## BaCaHf2O6 (space group P4/mmm)
PBE results
remark: doubtful: it includes the strain energy of another functional's geometry
heat of formation: -3.4 eV atom⁻¹

## PbHfO3 (space group Pm-3m), on the lattice of PbRuO3
MACE-MPA-0 (machine-learned potential) results
min. optical phonon freq. at Γ (imag. as negative): -99.48 cm-1

## In3GaN4 (space group P-43m)
PBEsol results
remark: without LO-TO splitting
ω_max(Γ): 596 cm-1

## GeSb2Se4 (space group R3m)
rVV10 results
heat of formation: -0.2 eV atom⁻¹

## InGaPAs (space group R3m), +1% biaxial strain in the (0001) plane, other dimensions held
PBEsol results
min. optical phonon freq. at Γ (imag. as negative): 54.14 cm-1

## rock-salt AlSb (space group Fm-3m)
PET-OMAD-S (machine-learned potential) results
volume: 23 Å3/atom
expt.: AlSb (F-43m): volume 28.86 Å³/atom (diffraction)

## cubic ZnS, at 1.5 GPa
PBEsol results
volume: 19 Å3/atom
expt.: ZnS (F-43m) at ambient pressure: volume 19.78 Å³/atom (diffraction)

## YScInN3 (space group C2/m), +2.25% shear strain between [010] and [001]
PBEsol results
strain-induced change in total energy: 2.541 meV atom⁻¹
shear stress τ: 2.847 GPa